First-principles data

Crystal; Symmetry; System; Functional; Remark; Result; experiment
Pb2HgBr4; C2/m; -; PET-MAD-S 1.6 (machine-learned potential); -; mean atomic volume 41 Å³ per atom; -
AlGaN2; -; slab cut parallel to the (010) plane, thickness ≈ 8 Å; r2SCAN meta-GGA; -; IP 4.9 eV; -
Zn3IrSc4; P4/mmm; point defect W_{Sc}, sublattice concentration 1/16; HSE06 hybrid DFT; -; density of states within about 0.4 eV of the Fermi energy 0.418 states/eV per atom; -
NaLi2Sb; Fm-3m; neutral Sb vacancy, 32-atom cell; optB86b-vdW; doubtful: the moment doesn't fit the electron count, so bands are partly filled on this k-mesh; "net spin magnetisation per cell 0.777 Bohr magnetons; largest atomic spin magnetic moment 0.012 Bohr magnetons"; -
SnCd3S4; P4/mmm; neutral point defect Sn_{Cd} (site 2 of 2), 32-atom supercell; OFR2; -; density of states within about 0.4 eV of the Fermi energy 0.142 states/eV per atom; -
MgSc2GeO6; R3; -; MACE-MPA-0 (machine-learned potential); -; E_form -3.0 eV per atom; -
YMg4Ca5; P4/mmm; neutral point defect V_{Y}, 40-atom supercell; HSE06 hybrid DFT; -; density of states within about 0.4 eV of the Fermi energy 0.809 states/eV per atom; -
Y3GeTe2(100) surface; Immm; t_film = 6.3 Å; r²SCAN+SOC; doubtful: it includes the strain energy of another functional's geometry; surface energy γ 1.1 J m-2; -
TlF3; Pnma; -; PET-MAD-S 1.6 (machine-learned potential); -; mean atomic volume 12 Å³ per atom; volume = 12.25 Å³/atom (diffraction)
Ni2CoFe4Mn; P2/m; neutral point defect V_{Fe} (next to 2 Co, 4 Fe, 2 Mn and 4 Ni), 32-atom supercell; DFT (PBEsol); doubtful; "density of states within about 0.4 eV of the Fermi energy 1.152 states/eV per atom; spin polarisation in the vicinity of the Fermi level -8.66 %; net spin magnetisation per cell 32.37 Bohr magnetons; largest atomic spin magnetic moment 2.523 Bohr magnetons"; -
NiCoGe; -; slab cut parallel to the (10-10) plane, thickness: approx. 11 Å, indexing: ordered cell, substitution: Ir for outermost Co; r2SCAN meta-GGA; doubtful; workfunction 4.9 eV; -
Nb3WC4; R-3m; -; PET-OMat-S (machine-learned potential); -; E_form -0.3 eV per atom; -